DFT results

formula  symmetry  functional  remark  result  experimental value
PuAm2O6  P-3m1  r²SCAN  -  density of states at the Fermi energy including spin-orbit interaction 0.84 per eV per atom  -
RbNa2BN2  No. 139  r²SCAN  -  r²SCAN bandgap excluding SOC 2.58 eV  -
Sc4Co2CuZn  R-3m  r²SCAN  -  interband ε2 at 3 eV 9.4; interband ε2 at 5 eV 7.0  -
Ti2GaSb3  P-4m2  r²SCAN  -  Fermi-level DOS projected onto Ti 3d orbitals (per eV per Ti atom) 0.84; Fermi-level DOS projected onto Ga 4s orbitals (per eV per Ga atom) 0.039; Fermi-level DOS projected onto Ga 4p orbitals (per eV per Ga atom) 0.20; Fermi-level DOS projected onto Sb 5s orbitals (per eV per Sb atom) 0.008; Fermi-level DOS projected onto Sb 5p orbitals (per eV per Sb atom) 0.16  -
Li6CuB4O10  No. 2  r²SCAN  -  enthalpy of formation -2.33 eV per atom  -
Sr2NiPd4Ga3  No. 115  r²SCAN  -  L* value 82; colour parameter a* 0.00; b* value 8; C* 8  -
Hf3Ni2CuAl3  P-62m  r²SCAN  -  per-atom electron population of the occupied Hf(5d) states 3.1; centre of gravity of the occupied Hf 5d states with respect to the Fermi energy -2.64 eV; per-atom electron population of the occupied Ni(3d) states 8.8; centre of gravity of the occupied Ni 3d states with respect to the Fermi energy -2.51 eV; per-atom electron population of the occupied Cu(3d) states 9.6; centre of gravity of the occupied Cu 3d states with respect to the Fermi energy -4.42 eV  -
CaV2O6  C2/m  r²SCAN  -  r²SCAN bandgap excluding SOC 3.20 eV  -
HgS  Pmmn  r2SCAN+rVV10  -  bulk modulus divided by modulus of rigidity 2.93; longitudinal wave speed cL 2.26 km s⁻¹; shear wave velocity 1.09 km s⁻¹; average sound velocity 1.23 km s⁻¹; θD 125 K; κL,min 0.29 W m⁻¹ K⁻¹  HgS (cinnabar, P3121): longitudinal speed of sound = 2.4 km/s, transverse speed of sound = 1.27 km/s; HgS (phase not stated): Debye temperature = 152 K (calorimetric, extrapolated to 0 K)
La8Si3Te4S  No. 166  r2SCAN+rVV10  -  mean atoms-in-molecules (AIM) charge on La 1.56 e; mean atoms-in-molecules (AIM) charge on Si -1.91 e; mean atoms-in-molecules (AIM) charge on Te -1.32 e; mean atoms-in-molecules (AIM) charge on S -1.48 e  -
K3CeNp3S8  No. 166  HSE06  -  theoretical bandgap energy 0.00 eV  -
CaPdGa2Al4  No. 123  r²SCAN  metallic, and in good metals electrons carry most of the heat  bulk modulus divided by modulus of rigidity 1.82; longitudinal wave speed cL 5.81 km s⁻¹; shear wave velocity 3.27 km s⁻¹; average sound velocity 3.64 km s⁻¹; θD 409 K; κL,min 0.98 W m⁻¹ K⁻¹  -
Ti6NbZn  No. 123  r²SCAN  -  Fermi-level DOS projected onto Ti 3d orbitals (per eV per Ti atom) 1.11; Fermi-level DOS projected onto Nb 4d orbitals (per eV per Nb atom) 0.65; Fermi-level DOS projected onto Zn 3d orbitals (per eV per Zn atom) 0.016  -
Rb4PaU3S8  R-3m  r2SCAN+rVV10  -  per-atom electron population of the occupied U(5f) states 3.0; centre of gravity of the occupied U 5f states with respect to the Fermi energy -0.80 eV; per-atom electron population of the occupied S(3p) states 4.7; centre of gravity of the occupied S 3p states with respect to the Fermi energy -4.00 eV  -
Sr2Mg3H10  No. 12  r²SCAN  -  elastic stiffness constant C11 92.9 GPa; elastic stiffness constant C12 17.8 GPa; elastic stiffness constant C13 27.8 GPa; elastic stiffness constant C22 93.5 GPa; elastic stiffness constant C23 31.1 GPa; elastic stiffness constant C33 65.1 GPa  -
CaTi2Ir3  P4/mmm  r²SCAN  -  R at λ = 450 nm 48 %; R at λ = 550 nm 52 %; R at λ = 633 nm 54 %; R at λ = 650 nm 55 %  -
WRuP  No. 62  r²SCAN  -  mean atoms-in-molecules (AIM) charge on W 0.94 e; mean atoms-in-molecules (AIM) charge on Ru -0.28 e; mean atoms-in-molecules (AIM) charge on P -0.66 e  -
Ba2Mg6Ag3  No. 189  r²SCAN  -  L* value 88; colour parameter a* 1; b* value -1; C* 1  -
Ta2NbP  No. 63  r²SCAN  -  Fermi-level DOS projected onto Ta 5d orbitals (per eV per Ta atom) 0.43; Fermi-level DOS projected onto Nb 4d orbitals (per eV per Nb atom) 0.60; Fermi-level DOS projected onto P 3p orbitals (per eV per P atom) 0.055  -
YbPdGe  No. 44  HSE06  -  theoretical bandgap energy 0.00 eV  band gap = 0 eV (a metal, no gap)
C15H10BF2NO  P-1  HSE06  -  theoretical Eg (direct) 2.79 eV; theoretical band gap with SOC 2.79 eV  -
TiNbCuAu  No. 99  r²SCAN  -  L* value 82; colour parameter a* -4; b* value 6; C* 7  -
Fr2LiAmBr6  Fm-3m  r2SCAN+rVV10  -  conduction-band density-of-states effective mass 2.7 mₑ; conduction band effective density of states Nc at 300 K 1.1e+20 cm^-3; energy offset of the next same-spin conduction band 3.52 eV; exchange splitting between the conduction band minima of the two spin channels 2.68 eV; effective hole mass 3.4 mₑ; density of states effective mass of holes 6.4 mₑ  -
SrY2Ag3  No. 123  r²SCAN  -  interband ε2 at 3 eV 6.9; interband ε2 at 5 eV 5.1  -